First-principles data

Within Stillinger-Weber (force field), CdHg₂Se₃ [Cmc2₁] is found to have an atomic volume of 28.0 Å³ per atom.
Ge3Si5 [P-4m2] (+2.4% biaxial strain in the (110) plane) was studied in Tersoff (force field), where its atomic volume equals 21.5 Å³ per atom.
Ta₃Ru₂In₃ [P6̄2m] was studied in LDA, where its atomic volume equals 17.5 Å³ per atom.
Hg₂Zn₃Se₄Te [R3m] was studied in r2SCAN, where its atomic volume equals 26.4 Å³ per atom.
Within HSE06, Mn2AlB2 MAB phase [Cmmm] (-2% uniaxial strain along [100]) is found to have an atomic volume of 8.7 Å³ per atom. When unstrained Mn2AlB2 (Cmmm) is measured, the volume is 9.35 Å³/atom (diffraction).
Within HSE06, CaPtTe [I4₁md] is found to have an atomic volume of 25.0 Å³ per atom.
Within PBEsol, CuAgGeS2Te [Cm] (+1.5% biaxial strain in the (010) plane) is found to have an atomic volume of 22.6 Å³ per atom.
HfS₂ [P6₃mc] was studied in r2SCAN+D3(BJ)-ATM, where its atomic volume equals 22.8 Å³ per atom.
Within r2SCAN, AlHfBi [P4/nmm] is found to have an atomic volume of 23.1 Å³ per atom.
vacancy-ordered double perovskite Rb₂SeBr₆ was studied in PET-MAD-S 1.6 (machine-learned potential), where its atomic volume equals 33.5 Å³ per atom.
Within PET-OMat-S (machine-learned potential), CaMgIn [P4/nmm] (at 3 GPa) is found to have an atomic volume of 26.1 Å³ per atom.
Within r2SCAN-L, AlGa₃N₂Sb₂ [P3m1] is found to have an atomic volume of 19.3 Å³ per atom.